When NaLaHf2O6 (I-42m) is calculated with HSE06@PBE, the computed energy band gap is 6.0 eV. We ran GGA-PBE on NbRb3Se4 (I-42m) (at 1.5 GPa) and found that its CBM effective mass is 1.04 m0. When cubic O3SrTi (Pm-3m) (at 5 GPa) is calculated with rSCAN, the CBM effective mass is 0.58 m0. As measured, O3SrTi (Pm-3m) has an electron mass of 1.5 mₑ (a cyclotron mass, at a low temperature, by quantum oscillations, on electron-doped single crystals). When Co6CuNi5 (P3m1) is calculated with GGA-PBE, the volume is 11 Å³/atom.